Q: What does DFT (PBE) give for AgLiClBr [P3m1] (+3% biaxial strain in the (10-10) plane)?
A: The c-axis length is 7.182 Å, the volumetric mass density is 3.546 g cm⁻³, the mean NN distance is 2.538 Å, the shortest bond length from Li to its first coordination sphere is 2.466 Å, the first-shell Li bond distance (max.) is 2.626 Å and the relative change in the (10-10) interplanar spacing is -3.894 %.

Q: What does DFT (PBE) give for Pb2Na2Cl3I3 [P-4m2] (at 2 gigapascals) (remark: doubtful)?
A: The c-axis length is 12.60 Å.

Task: estimate the DFT (PBEsol) result for HgAu2N [P4/mmm] (remark: doubtful).
Answer: c-axis length 5.037 Å and ⟨d⟩ from the Hg site to its 2 NNs 2.519 Å

Task: estimate the DFT (PBE) result for Sn2PbCaO6 [Pmm2] (remark: doubtful).
Answer: c-axis length 4.175 Å

Q: What does DFT (PBEsol) give for LuIn2Ga [P4/mmm] (+1.6% uniaxial strain along [100])?
A: The c-axis length is 4.472 Å, the volumetric mass density is 9.130 g cm⁻³, the mean NN distance is 3.106 Å, the shortest bond length from In to its first coordination sphere is 3.106 Å, the first-shell In bond distance (max.) is 3.151 Å and the ⟨ε⊥⟩ is -0.442 %.

Q: What does DFT (PBE) give for NbZrN2 [P4/mmm] (uniaxial strain ε = -0.75% along [100])?
A: The c-axis length is 4.519 Å, the volumetric mass density is 7.719 g cm⁻³, the mean NN distance is 2.247 Å, the shortest bond length from Nb to its first coordination sphere is 2.247 Å, the first-shell Nb bond distance (max.) is 2.260 Å and the ⟨ε⊥⟩ is 0.229 %.

Task: estimate the PBE+D3(BJ) result for CdSnO2 [P4/nmm] (remark: doubtful).
Answer: c-axis length 7.904 Å

Q: What does r2SCAN meta-GGA give for RhHfGe [P-62m] (biaxial ε∥ = -3%, (10-10) plane)?
A: The c-axis length is 3.796 Å, the volumetric mass density is 12.41 g cm⁻³, the mean NN distance is 2.561 Å, the shortest bond length from Hf to its first coordination sphere is 2.716 Å, the first-shell Hf bond distance (max.) is 3.508 Å and the relative change in the (10-10) interplanar spacing is 3.292 %.
Experiment gives unstrained RhHfGe (P-62m) a = 6.591, c = 3.882 Å (X-ray powder diffraction).

Task: estimate the r2SCAN+D3(BJ) result for tetragonal BiOBr [P4/nmm] (+0.75% uniaxial strain along [100]).
Answer: c-axis length 8.137 Å, volumetric mass density 8.050 g cm⁻³, mean NN distance 2.608 Å, shortest bond length from O to its first coordination sphere 2.322 Å, first-shell O bond distance (max.) 2.333 Å and ⟨ε⊥⟩ -0.324 %
Experiment gives unstrained BiOBr (E0_1 type, P4/nmm) a = 3.93, c = 8.13 Å. Experiment gives unstrained BiOBr (tetragonal, P4/nmm) a density of 8.082 g/cm³ (288 K).

Q: What does DFT (PBE) give for NiAs-type molybdenum mononitride (biaxial ε∥ = +2.25%, (10-10) plane)?
A: The c-axis length is 5.813 Å, the volumetric mass density is 8.798 g cm⁻³, the mean NN distance is 2.197 Å, the shortest bond length from N to its first coordination sphere is 2.197 Å, the first-shell N bond distance (max.) is 2.209 Å and the relative change in the (10-10) interplanar spacing is -1.529 %.
Experiment gives unstrained MoN (hexagonal) a density of 9.18 g/cm³ (theoretical density).

Q: What does DFT (PBEsol) give for Hf2SrBaO6 [P4/mmm] (uniaxial strain ε = -0.8% along [100])?
A: The c-axis length is 8.261 Å, the volumetric mass density is 8.060 g cm⁻³, the mean NN distance is 2.220 Å, the shortest bond length from Ba to its first coordination sphere is 2.907 Å, the first-shell Ba bond distance (max.) is 2.959 Å and the ⟨ε⊥⟩ is 0.150 %.

Task: estimate the r2SCAN meta-GGA result for defect chalcopyrite mercury selenogallate (biaxial ε∥ = -1%, (110) plane).
Answer: c-axis length 10.74 Å, volumetric mass density 6.026 g cm⁻³, mean NN distance 2.453 Å, shortest bond length from Ga to its first coordination sphere 2.414 Å, first-shell Ga bond distance (max.) 2.422 Å and relative change in the (110) interplanar spacing 0.690 %
Experiment gives unstrained HgGa2Se4 (defect chalcopyrite, I-4) a = 5.715, c = 10.78 Å (298 K) and a density of 6.18 g/cm³.